DFT results

Compound	Space group	System	Method	Calculated E_g [eV]	experiment
YSc₂InN₄	R3̄m, rhombohedral	-1.2% [0001] uniaxial strain	optB88-vdW	0.79	-
Ti₃Pt₃GeSi₂	P6̄, hexagonal	-	revPBE	0.00	-
CuTe	-	two-dimensional crystal, biaxial in-plane strain ε = +1%	PBE	0.00	-
C14 Laves phase TiFe₂	-	+2% [112̄0] uniaxial strain	PBEsol	0.00	-
MgSiO₃	Ibam, orthorhombic	-	PBE+D3(BJ)	4.40	MgSiO3 (enstatite, Pbca): band gap 8.8 eV (300 K, normal-incidence specular reflectance)
CdMnCl4	-	sheet, +2% uniaxial strain in its plane, at right angles to a shortest lattice vector	HSE06	4.58	-
Ti₄VN₅	R3̄m, rhombohedral	under biaxial strain of +2.25% in the (112̄0) plane, other dimensions fixed	PBEsol	0.00	-
AsI₃	R3̄, rhombohedral	-	HSE06@PBE	2.85	band gap 2.08 eV (293 K, indirect, optical absorption)
ordered Ba₀.₅Sr₀.₅PbO₃	Pmma, orthorhombic	67% unlike-species pairs, Pmma ordering	HSE06@PBE	0.80	-
Ga5Al3As4Sb4	Cm	+2% uniaxial strain along [100], other dimensions held	PBE	0.00	-
HYO2	Pmn21	-	HSE06@PBE	6.47	-
molybdite (MoO₃)	-	-1% [100] uniaxial strain	HSE06@PBE	3.36	unstrained MoO3 (orthorhombic alpha-MoO3, Pnma): band gap 3.2 eV
GaVC₂	P6₃mc, hexagonal	-	HSE06	0.90	-
K₂SbNbO₆	Pmm2, orthorhombic	-1% isotropic strain within the (100) plane	PBE0@PBE	3.21	-
MnLi	Pm3̄m, cubic	-	r2SCAN	0.00	-
GeSe	-	two-dimensional crystal	WC	1.11	-
WTiV₂O₈	C2/m, monoclinic	+4.5% [100] uniaxial strain	PBE	0.00	-
PtSeS	P3m1, trigonal	+3% isotropic strain within the (0001) plane	r2SCAN+D3(BJ)	0.00	-
Ag2AlGaSe4	I-4	-	PBE0@PBE	2.30	-
ordered HgGaS₀.₅Se₁.₅	-	two-dimensional crystal	HSE06	0.00	-
ordered In₀.₂₅Ga₀.₇₅Se₀.₅S₀.₅	P3m1, trigonal	+2.4% isotropic strain within the (101̄0) plane	PBE+D3(BJ)	0.73	-
Na₂S	Pnma, orthorhombic	-	HSE06@PBE	3.22	-
Mn₂PVS₆	-	two-dimensional crystal	PBE	0.00	-
Pb2Sb2O5	P-3m1	-	HSEsol	0.52	-